First-principles data

Ba3LuRuIrO9 [P63mc] by HSE06 -> calculated lowest direct bandgap 1.37 eV
Nd2Te4O11 [No. 15] by r2SCAN (remark: 4f levels left out) -> calculated lowest direct bandgap 4.02 eV, calculated E_g (with SOC) 3.81 eV, calculated lowest direct energy gap with spin–orbit effects 3.99 eV
GaSeF [No. 58] by HSE06 -> calculated lowest direct bandgap 3.74 eV, calculated E_g (with SOC) 3.68 eV
livingstonite (HgSb4S8) by HSE06 -> calculated lowest direct bandgap 1.85 eV, calculated E_g (with SOC) 1.70 eV, calculated lowest direct energy gap with spin–orbit effects 1.81 eV; vs experiment: band gap = 1.6 eV (295 K, p-type)
KEr2CuSe4 [No. 63] by r2SCAN (remark: 4f levels left out) -> calculated lowest direct bandgap 1.29 eV
ordered Cs0.6Li0.4Br0.6Cl0.4 [No. 139] by HSE06 -> calculated lowest direct bandgap 5.75 eV, calculated E_g (with SOC) 5.56 eV, calculated lowest direct energy gap with spin–orbit effects 5.56 eV
Gd2O3 [Ia-3] by HSE06 -> calculated lowest direct bandgap 5.18 eV; vs experiment: Gd2O3 (C2/m): optical gap = 5.1 eV (roughly, at an unstated temperature, by electron energy-loss spectroscopy, on a thinned polycrystal)
C10H10Br2O6 [Cc] by HSE06 -> calculated lowest direct bandgap 3.71 eV, calculated E_g (with SOC) 3.71 eV
Fr2Cu2HfSe4 [No. 21] by HSE06 -> calculated lowest direct bandgap 3.03 eV, calculated E_g (with SOC) 2.73 eV, calculated lowest direct energy gap with spin–orbit effects 3.02 eV
NbSeI3 [No. 15] by HSE06 -> calculated lowest direct bandgap 1.52 eV, calculated E_g (with SOC) 1.48 eV, calculated lowest direct energy gap with spin–orbit effects 1.50 eV
Tl2TeBr6 [P4/mnc] by HSE06 -> calculated lowest direct bandgap 2.84 eV, calculated E_g (with SOC) 2.44 eV, calculated lowest direct energy gap with spin–orbit effects 2.60 eV; vs experiment: optical gap = 2.06 eV (optical)
RbAg2OsBr8 [P-1] by HSE06 -> calculated lowest direct bandgap 0.19 eV
CoIn2Se4 [No. 121] by HSE06 -> calculated lowest direct bandgap 2.05 eV
C10H10N4 [No. 18] by HSE06 -> calculated lowest direct bandgap 4.10 eV, calculated E_g (with SOC) 3.86 eV
Rb2TlGaF6 [No. 225] by HSE06 -> calculated lowest direct bandgap 6.15 eV, calculated E_g (with SOC) 5.48 eV, calculated lowest direct energy gap with spin–orbit effects 5.94 eV
SrY2GeN4 [No. 63] by HSE06 -> calculated lowest direct bandgap 2.21 eV, calculated E_g (with SOC) 2.11 eV
BaEuMgAs2 [No. 36] by HSE06 -> calculated lowest direct bandgap 0.76 eV
TlBiOSe [No. 129] by r²SCAN+rVV10 -> calculated lowest direct bandgap 1.02 eV, calculated E_g (with SOC) 0.47 eV
Fe2O(SO4)2·7H2O [No. 2] by HSE06 -> calculated lowest direct bandgap 3.92 eV
CaMn2(PO4)2 [C2/c] by HSE06 -> calculated lowest direct bandgap 5.03 eV
PdRhGeO6 [No. 102] by HSE06 -> calculated lowest direct bandgap 1.56 eV
CsNaCeS3 [No. 11] by r²SCAN+rVV10 -> calculated lowest direct bandgap 1.34 eV
NdOF [No. 62] by HSE06 (remark: 4f levels left out) -> calculated lowest direct bandgap 6.63 eV
C15H18N2O4S [No. 2] by HSE06 -> calculated lowest direct bandgap 3.83 eV, calculated E_g (with SOC) 3.79 eV